Simulation summary

[LDA] alpha-Al2O3 in R-3c: calculated density = 4.043 g/cm³, mean nearest-neighbour distance = 1.849 angstrom, cell length a = 4.740 angstrom, unit cell dimension c = 12.91 angstrom, average bond length from Al to its 6 closest atoms = 1.904 angstrom [expt.: density = 3.98 g/cm³ (corundum), a = 4.754, c = 12.982 Å (corundum, 300 K, XRD and RHEED)]
[PBEsol] ordered Al0.25Sc0.5In0.125Ga0.125N in Cmmm: calculated density = 5.221 g/cm³, mean nearest-neighbour distance = 2.107 angstrom, cell length a = 6.179 angstrom, b = 8.847 angstrom, unit cell dimension c = 6.172 angstrom, average bond length from In to its 6 closest atoms = 2.304 angstrom
[PBEsol] YInAl2O6 in R32: calculated density = 5.864 g/cm³, mean nearest-neighbour distance = 1.945 angstrom, cell length a = 5.222 angstrom, unit cell dimension c = 12.72 angstrom, average bond length from Y to its 3 closest atoms = 2.186 angstrom, average bond length from In to its 3 closest atoms = 2.107 angstrom
[r2SCAN] LaSiGeNbO8 in I-4m2: calculated density = 5.149 g/cm³, mean nearest-neighbour distance = 1.789 angstrom, cell length a = 6.965 angstrom, unit cell dimension c = 6.123 angstrom, average bond length from Si to its 4 closest atoms = 1.656 angstrom, average bond length from Ge to its 4 closest atoms = 1.750 angstrom
[PBEsol] Ru4Rh2CoNiAl8 in Cmmm: calculated density = 7.653 g/cm³, mean nearest-neighbour distance = 2.530 angstrom, cell length a = 5.898 angstrom, b = 11.72 angstrom, unit cell dimension c = 5.924 angstrom, average bond length from Ni to its 14 closest atoms = 2.717 angstrom
[PBEsol] ordered CdTe0.5S0.5 in P-4m2: calculated density = 5.459 g/cm³, mean nearest-neighbour distance = 2.620 angstrom, average bond length from Te to its 4 closest atoms = 2.777 angstrom, average bond length from S to its 4 closest atoms = 2.567 angstrom
[PBE] NbAsO5 in P4/nmm: calculated density = 4.332 g/cm³, mean nearest-neighbour distance = 1.724 angstrom, cell length a = 6.767 angstrom, unit cell dimension c = 4.149 angstrom
[PBE] K2AgSb in Cmcm: calculated density = 3.619 g/cm³, mean nearest-neighbour distance = 3.165 angstrom, cell length a = 10.61 angstrom, b = 8.353 angstrom, unit cell dimension c = 6.375 angstrom, average bond length from Ag to its 2 closest atoms = 2.723 angstrom
[PBE] MnFeNi4Pt2 in P-4m2: calculated density = 12.09 g/cm³, mean nearest-neighbour distance = 2.595 angstrom, average bond length from Ni to its 12 closest atoms = 2.614 angstrom, average bond length from Pt to its 12 closest atoms = 2.614 angstrom
[PBE] Ti8Mn4BeOs3 in Pm-3m: calculated density = 8.839 g/cm³, mean nearest-neighbour distance = 2.613 angstrom, cell length a = 6.056 angstrom, average bond length from Os to its 8 closest atoms = 2.628 angstrom, average bond length from Be to its 8 closest atoms = 2.604 angstrom
[PBEsol] KBa in Pm-3m: calculated density = 2.251 g/cm³, average bond length from Ba to its 8 closest atoms = 4.389 angstrom
[PBEsol] Ga2ScInO6 in R3: calculated density = 6.029 g/cm³, mean nearest-neighbour distance = 1.976 angstrom, cell length a = 5.186 angstrom, unit cell dimension c = 14.02 angstrom, average bond length from In to its 6 closest atoms = 2.196 angstrom, average bond length from Sc to its 6 closest atoms = 2.118 angstrom
[PBEsol] ordered Hf0.25Zr0.25Ti0.5O2 in P1: calculated density = 6.511 g/cm³, mean nearest-neighbour distance = 1.985 angstrom, cell length a = 4.946 angstrom, b = 5.042 angstrom, unit cell dimension c = 5.115 angstrom, average bond length from Hf to its 7 closest atoms = 2.114 angstrom
[PBE] ordered Na0.5Li0.5GeSiN3 in Cm: calculated density = 3.857 g/cm³, mean nearest-neighbour distance = 1.831 angstrom, cell length a = 5.609 angstrom, b = 9.649 angstrom, unit cell dimension c = 5.019 angstrom, β (conventional cell) = 90.08 degrees
[PBEsol] ordered Sc0.6Al0.4N in Immm: calculated density = 4.269 g/cm³, mean nearest-neighbour distance = 2.105 angstrom, cell length a = 3.033 angstrom, b = 4.383 angstrom, unit cell dimension c = 15.15 angstrom, average bond length from Al to its 6 closest atoms = 2.107 angstrom
[PBE] Sc3InGa2N6 in C2/m: calculated density = 5.804 g/cm³, mean nearest-neighbour distance = 2.169 angstrom, cell length a = 10.06 angstrom, b = 4.478 angstrom, unit cell dimension c = 6.351 angstrom, β (conventional cell) = 108.8 degrees